NaCl-type BaS, (110) slab, 20.2 Å film by HSE06 -> E_vac − E_VBM 4.41 eV [experiment: BaS (cubic, Fm-3m): ionisation energy 4.9 eV (298 K, photoelectric threshold)]
marcasite-type CuSe2, (100) slab, 5.0 Å film by PBEsol -> average nearest-neighbor distance 2.362 Å, distance between the top and bottom atomic planes of the slab 4.495 Å, shortest nearest-neighbor distance 2.352 Å
SrSi2 (P4132) by r2SCAN -> lattice constant a 6.543 Å [experiment: a = 6.534 Å (polycrystal, powder X-ray diffraction)]
chalcopyrite AgInSe2 (I-42d), (110) slab, 6.6 Å film by PBE -> E_vac − E_VBM 5.65 eV
ordered Ga0.8Al0.2P0.4As0.6 (Cm) by PET-OMAD-S (machine-learned potential) -> bulk modulus B 71 GPa
ZrTa5C6 (P-3m1), N on the C site (site 1 of 3), 1 in 24 by PET-MAD-S 1.6 (machine-learned potential) -> substitutional energy -1.47 eV
TaCu (R-3m), (11-20) slab, 5.5 Å film by PET-MAD-S 1.6 (machine-learned potential) -> surface energy per unit area 1.97 J m-2
Rh, thin film exposing the (11-20) face, about 8 Å thick by PBE -> lattice constant a 4.386 Å, lattice constant b 4.724 Å, average nearest-neighbor distance 2.592 Å, vertical distance between the top and bottom atoms 6.527 Å
LiCo2 (P63/mmc), neutral missing Co atom (site 1 of 2), 36-atom cell by r2SCAN -> electronic DOS in a window of about ±0.4 eV centered on the Fermi energy 0.620 states/eV per atom, spin polarization ratio near the Fermi energy -60.65 %, total spin moment per cell 38.88 Bohr magnetons, maximum local spin moment 2.050 Bohr magnetons
InSbSTe2 (R3m), two-dimensional (2D) nanosheet, 1 layer by r2SCAN+D3(BJ) (remark: doubtful) -> electron affinity (EA) 4.92 eV
Fe3Pt3Pd2Ni4 (Pmm2), Mn on the Ni site (site 4 of 4), 25% Mn by PBE -> lattice constant a 3.763 Å, lattice constant b 3.801 Å, lattice parameter c 11.31 Å, average distance from the dopant site to its 12 nearest neighbors 2.703 Å, ΔV/V (per-atom volumes) 1.740 %
In4P3N (P-43m), neutral missing P atom, 32-atom cell, from the pure elements by PBEsol (remark: doubtful: it includes the strain energy of another functional's geometry) -> formation energy 1.90 eV
BaClBr (P4/nmm), neutral Cu interstitial defect, 24-atom cell by PBE -> total spin moment per cell 0.929 Bohr magnetons, maximum local spin moment 0.246 Bohr magnetons
Sr8Pt3Au5As8 (Amm2) by PBE -> enthalpy of formation -0.97 eV/atom
SnSTe (P3m1), sheet, 2 layers by r2SCAN+D3(BJ) -> electron work function 5.61 eV
ordered Rb0.5K0.5NbO3 (Amm2) by MACE-MPA-0 (machine-learned potential) -> enthalpy of formation -2.56 eV/atom